Calculated properties

Task: estimate the LDA result for monoclinic elemental iodine (I) in P2/c, No. 13 (-2% isotropic strain within the (001) plane) (remark: without LO-TO splitting).
Answer: highest phonon wavenumber at q = 0 (without LO–TO splitting) 152 cm^-1
Experimentally, unstrained I (Cmce) has a highest zone-centre phonon of 189.7 cm⁻¹ (Raman spectroscopy).

Q: What does PET-OMAD-S (machine-learned potential) give for rhombohedral CaHgO<sub>2</sub> in R-3m, No. 166?
A: The bulk modulus B is 74 GPa.

Task: estimate the r²SCAN+D3(BJ) result for Nb2TiSnS8 in P-1 (+3% uniaxial strain along [001]) (remark: without LO-TO splitting).
Answer: highest phonon wavenumber at q = 0 (without LO–TO splitting) 339 cm^-1

Task: estimate the PBEsol result for In3AlSb4 in P-4m2 (remark: without LO-TO splitting).
Answer: highest phonon wavenumber at q = 0 (without LO–TO splitting) 301 cm^-1

Task: estimate the PET-MAD-S 1.6 (machine-learned potential) result for tetragonal In<sub>2</sub>GaAl<sub>2</sub>As<sub>5</sub> in I-4m2, No. 119 (remark: without LO-TO splitting).
Answer: highest phonon wavenumber at q = 0 (without LO–TO splitting) 375 cm^-1

Q: What does HSE06 give for tetragonal TaCo<sub>3</sub>Zn<sub>2</sub> in P4/mmm, No. 123 (remark: doubtful: the cell isn't fully relaxed)?
A: The atomic volume is 14.0 Å3/atom.

Q: What does r2SCAN give for rhombohedral magnesium germanium nitride (MgGeN<sub>2</sub>) in R3m, No. 160 (+0.5% strain applied along the [0001] axis)?
A: The atomic volume is 12.0 Å3/atom.

Task: estimate the HSE06 result for Ba2H2O2ClBr in P3m1.
Answer: calculated band gap 5.85 eV

Task: estimate the HSE06+BSE result for ilmenite-type LiNbO3 in R-3.
Answer: binding energy of the first direct exciton 1.011 eV, lowest bright exciton energy 4.619 eV and n<sub>BSE</sub>(589 nm) 2.197
In the lab, LiNbO3 (R3c) shows a refractive index of 2.15 (at 1300 nm).

Q: What does LDA give for cubic AuNbF<sub>6</sub> in Fm-3m, No. 225 (remark: doubtful)?
A: The CBM effective mass is 4.15 m_0.

Task: estimate the PBEsol result for cubic Mn<sub>4</sub>Co<sub>4</sub>BiSb<sub>3</sub> in P-43m, No. 215.
Answer: bulk modulus B 133 GPa

Q: What does r2SCAN give for orthorhombic SrCdCu<sub>4</sub>O<sub>6</sub> in Pmm2, No. 25 (biaxially strained by +3.6% in the (001) plane, cell otherwise fixed) (remark: without LO-TO splitting)?
A: The highest phonon wavenumber at q = 0 (without LO–TO splitting) is 585 cm^-1.